formula & symmetry & case & theory & remark & result & experimental value \\
\hline
BaPtZnIn(11-20) & R3m, no. 160 & 9.0 Å slab & HSE06 & - & work function 3.11 eV & - \\
Rh3Ni2CuAl6 & C2/m, no. 12 & ruthenium dopant on a rhodium site (Ru(Rh)) (site 1 of 2), 1-in-9 replacement & PBEsol & - & substitution energy 0.54 eV & - \\
NaCaIrH6 & F-43m, no. 216 & neutral interstitial hydrogen (H(i)), supercell size: 72 atoms & r²SCAN & - & largest shift of a host atom 0.853 Å & - \\
Ga4NP2As & Pmm2, no. 25 & neutral phosphorus antisite on the nitrogen site (P(N)), 32-atom cell, μi = μi(pure element) & mBEEF & doubtful: it includes the strain energy of another functional's geometry & formation energy -1.09 eV & - \\
MgCdZnSeS2 & C2, no. 5 & - & LDA & - & formation energy -0.94 eV/atom & - \\
WMo2STeSe4 & Cm, no. 8 & - & HSE06 & - & computed band gap 1.36 eV & - \\
MgSnO2 & Aem2, no. 39 & neutral tin vacancy (V(Sn)), supercell size: 32 atoms & rVV10 & - & mean outward shift of the defect site's first shell of neighbours 0.254 Å; largest shift of a host atom 0.680 Å & - \\
La2CdZnSbPO2 & I212121 & - & r²SCAN & doubtful: it includes the strain energy of another functional's geometry & formation energy -1.97 eV/atom & - \\
triclinic BiTaO4 & - & selenium dopant on an oxygen site (Se(O)) (site 3 of 8), 1-in-16 replacement & PBEsol & - & computed widest gap near the Fermi level 1.907 eV; computed gap between filled and empty levels 1.907 eV & undoped BiTaO4 (P-1): band gap 2.77 eV (powder, UV-visible diffuse reflectance) \\
Ti2Ag3 & P4/nmm, no. 129 & - & LDA & - & density of states within about 0.2 eV of the Fermi level 0.654 states/eV per atom; spin polarisation near the Fermi level 2.36 %; largest spin moment on one atom 0.372 μB & - \\
L12 CrPt3(311) & Pm-3m, no. 221 & 7.0 Å slab & HSE06 & - & density of states within about 0.2 eV of the Fermi level 0.517 states/eV per atom; spin polarisation near the Fermi level 7.29 % & - \\
Pt2Cu5 & C2/c, no. 15 & - & PET-OMat-S (machine-learned potential) & - & formation energy -0.11 eV/atom & - \\